cubic AlSb, +3% strain applied along the [110] axis by GW (G0W0@PBE) -> calculated bandgap energy 1.42 eV [experimental value: unstrained AlSb (F-43m): band gap 1.6 eV]